- HfMn2 in No. 194, -1% biaxial strain in the (11-20) plane: PET-MAD-S 1.6 (machine-learned potential) mean atomic volume 13.7 Å3/atom; vs experiment: unstrained HfMn2 (P63/mmc): volume 14.79 Å³/atom (diffraction)